Computed values

We ran HSE06 on Li2GeTe3 (space group Imm2) and found that its unit-cell parameter a is 4.272 angstrom, its b-axis length is 13.16 angstrom, its unit-cell parameter c is 6.441 angstrom, its ρ is 4.304 g cm⁻³ and its average nearest-neighbor distance is 2.617 angstrom. When Sn4SSeTe2 (space group R3m) is calculated with r²SCAN, the unit-cell parameter a is 4.334 angstrom, the unit-cell parameter c is 43.51 angstrom, the ρ is 5.920 g cm⁻³, the average nearest-neighbor distance is 2.948 angstrom, the shortest Se nearest-neighbour distance is 2.894 angstrom and the longest center-to-vertex distance in the Se coordination polyhedron is 3.214 angstrom. We ran GGA-PBEsol on LuMn2Ge2 (space group Fmmm) and found that its unit-cell parameter a is 5.428 angstrom, its b-axis length is 5.430 angstrom, its unit-cell parameter c is 10.60 angstrom, its ρ is 9.147 g cm⁻³, its average nearest-neighbor distance is 2.500 angstrom and its mean separation ⟨d⟩ between manganese and its 4 closest neighbors is 2.378 angstrom. We ran r²SCAN on SrO3 (space group Aea2) (at p = 15 GPa) and found that its unit-cell parameter a is 5.277 angstrom, its b-axis length is 6.561 angstrom, its unit-cell parameter c is 5.581 angstrom, its ρ is 4.662 g cm⁻³, its average nearest-neighbor distance is 1.678 angstrom and its shortest Sr nearest-neighbour distance is 2.409 angstrom. When Au9Pt2Ni (space group C2/m) is calculated with r²SCAN, the unit-cell parameter a is 4.959 angstrom, the b-axis length is 8.583 angstrom, the unit-cell parameter c is 9.494 angstrom, the ρ is 18.54 g cm⁻³, the average nearest-neighbor distance is 2.799 angstrom and the cell angle beta (conventional cell) is 99.99 degrees. When Tl2HSeBr (space group P21/m) ((001) in-plane biaxial strain of +2.4%) is calculated with r²SCAN, the unit-cell parameter a is 6.754 angstrom, the b-axis length is 4.950 angstrom, the unit-cell parameter c is 9.233 angstrom, the ρ is 6.505 g cm⁻³, the average nearest-neighbor distance is 2.458 angstrom and the shortest Br nearest-neighbour distance is 3.144 angstrom. We ran r²SCAN on Al2GaN2As (space group I-4m2) and found that its unit-cell parameter a is 3.423 angstrom, its unit-cell parameter c is 14.47 angstrom, its ρ is 4.440 g cm⁻³ and its average nearest-neighbor distance is 2.037 angstrom. We ran r²SCAN on Hf2SnBi3 (space group P-4m2) and found that its unit-cell parameter a is 4.190 angstrom, its unit-cell parameter c is 8.820 angstrom, its ρ is 11.83 g cm⁻³, its average nearest-neighbor distance is 3.074 angstrom and its mean separation ⟨d⟩ between bismuth and its 5 closest neighbors is 3.089 angstrom. When Nb2S (space group P4/nmm) is calculated with r2SCAN+D3(BJ), the unit-cell parameter a is 3.331 angstrom, the unit-cell parameter c is 9.140 angstrom, the ρ is 7.133 g cm⁻³, the average nearest-neighbor distance is 2.565 angstrom, the shortest Nb nearest-neighbour distance is 2.524 angstrom and the longest center-to-vertex distance in the Nb coordination polyhedron is 3.331 angstrom. When Pd2NiTi (space group P4/mmm) (at p = 3 GPa) is calculated with r²SCAN, the unit-cell parameter a is 3.804 angstrom, the unit-cell parameter c is 3.728 angstrom, the ρ is 9.832 g cm⁻³, the average nearest-neighbor distance is 2.663 angstrom, the shortest Ni nearest-neighbour distance is 2.663 angstrom and the longest center-to-vertex distance in the Ni coordination polyhedron is 2.690 angstrom. When InAs (F-43m) is measured, the density is 5.7 g/cm³. When NaCl-type InAs is calculated with r²SCAN, the unit-cell parameter a is 5.683 angstrom, the ρ is 6.866 g cm⁻³, the average nearest-neighbor distance is 2.842 angstrom, the shortest As nearest-neighbour distance is 2.842 angstrom and the longest center-to-vertex distance in the As coordination polyhedron is 2.842 angstrom. When WNbVP3 (space group R3) is calculated with r²SCAN, the unit-cell parameter a is 5.615 angstrom, the unit-cell parameter c is 9.626 angstrom, the ρ is 7.972 g cm⁻³, the average nearest-neighbor distance is 2.446 angstrom and the mean separation ⟨d⟩ between tungsten and its 6 closest neighbors is 2.467 angstrom. When InAlO2 (space group I4mm) (uniaxial [110] strain of +2%) is calculated with r²SCAN, the unit-cell parameter a is 3.668 angstrom, the unit-cell parameter c is 9.040 angstrom, the ρ is 4.747 g cm⁻³, the average nearest-neighbor distance is 1.992 angstrom, the shortest Al nearest-neighbour distance is 1.913 angstrom and the longest center-to-vertex distance in the Al coordination polyhedron is 1.913 angstrom. When Al3PSb2 (space group P3m1) (-1.6% uniaxial strain along [0001]) is calculated with r²SCAN, the unit-cell parameter a is 4.217 angstrom, the unit-cell parameter c is 20.33 angstrom, the ρ is 3.769 g cm⁻³, the average nearest-neighbor distance is 2.511 angstrom, the shortest Sb nearest-neighbour distance is 2.611 angstrom and the longest center-to-vertex distance in the Sb coordination polyhedron is 2.644 angstrom. When CuAuK2Te2 (space group P-6m2) is calculated with r²SCAN, the unit-cell parameter a is 4.604 angstrom, the unit-cell parameter c is 9.901 angstrom, the ρ is 5.427 g cm⁻³ and the average nearest-neighbor distance is 2.980 angstrom. When NiNb5 (space group Cmmm) (at p = 10 GPa) is calculated with r²SCAN, the unit-cell parameter a is 4.490 angstrom, the b-axis length is 13.11 angstrom, the unit-cell parameter c is 3.249 angstrom, the ρ is 9.084 g cm⁻³, the average nearest-neighbor distance is 2.679 angstrom and the shortest Ni nearest-neighbour distance is 2.678 angstrom. Experimentally, unstrained BaFeO3 (cubic perovskite, Pm-3m) has a = 3.97 Å (powder). Experimentally, unstrained BaFeO3 (perovskite type) has a density of 6.303 g/cm³ (X-ray cell volume). We ran r²SCAN on cubic BaFeO3 (space group Pm-3m) (+2.4% biaxial strain in the (111) plane) and found that its unit-cell parameter a is 3.989 angstrom, its ρ is 6.317 g cm⁻³, its average nearest-neighbor distance is 2.153 angstrom, its shortest Fe nearest-neighbour distance is 1.994 angstrom, its longest center-to-vertex distance in the Fe coordination polyhedron is 1.994 angstrom and its lattice strain perpendicular to the (111) planes is -1.087 %. When Ge2Bi2STe4 (space group R3m) is calculated with r2SCAN+rVV10, the unit-cell parameter a is 4.185 angstrom, the unit-cell parameter c is 53.18 angstrom, the ρ is 6.828 g cm⁻³ and the average nearest-neighbor distance is 2.902 angstrom. We ran r²SCAN on BeMgSe2 (space group Cm) and found that its unit-cell parameter a is 12.91 angstrom, its b-axis length is 3.875 angstrom, its unit-cell parameter c is 6.926 angstrom, its ρ is 3.712 g cm⁻³, its average nearest-neighbor distance is 2.325 angstrom and its cell angle beta (conventional cell) is 99.02 degrees. We ran r²SCAN on K2Fr2OI2 (space group I4/mmm) and found that its unit-cell parameter a is 5.551 angstrom, its unit-cell parameter c is 19.08 angstrom, its ρ is 4.486 g cm⁻³ and its average nearest-neighbor distance is 3.050 angstrom. Experimentally, CdSe (hexagonal, P63mc) has a density of 5.655 g/cm³ (single crystal, 298 K). We ran r²SCAN on CdSe (space group Cmc21) and found that its unit-cell parameter a is 4.341 angstrom, its b-axis length is 7.516 angstrom, its unit-cell parameter c is 7.078 angstrom, its ρ is 5.504 g cm⁻³, its average nearest-neighbor distance is 2.655 angstrom and its mean separation ⟨d⟩ between cadmium and its 4 closest neighbors is 2.657 angstrom. We ran r²SCAN on Y4AsP2Se (space group P2/m) ((001) in-plane biaxial strain of -0.75%) and found that its unit-cell parameter a is 6.961 angstrom, its b-axis length is 4.018 angstrom, its unit-cell parameter c is 7.066 angstrom, its ρ is 5.082 g cm⁻³, its average nearest-neighbor distance is 2.825 angstrom and its shortest Se nearest-neighbour distance is 2.916 angstrom. We ran r²SCAN on InB4PSb4 (space group I-4) and found that its unit-cell parameter a is 8.440 angstrom, its unit-cell parameter c is 5.363 angstrom, its ρ is 5.877 g cm⁻³, its average nearest-neighbor distance is 2.202 angstrom and its mean separation ⟨d⟩ between antimony and its 3 closest neighbors is 2.330 angstrom. In the lab, unstrained AlAsO4 (P3121) shows a = 5.06 Å. In the lab, unstrained AlAsO4 (trigonal, P3121) shows a density of 3.25 g/cm³ (298 K). When alarsite (AlAsO4) ((0001) in-plane biaxial strain of -0.75%) is calculated with HSE06, the unit-cell parameter a is 5.071 angstrom, the unit-cell parameter c is 11.37 angstrom, the ρ is 3.265 g cm⁻³, the average nearest-neighbor distance is 1.681 angstrom, the shortest Al nearest-neighbour distance is 1.745 angstrom and the longest center-to-vertex distance in the Al coordination polyhedron is 1.750 angstrom.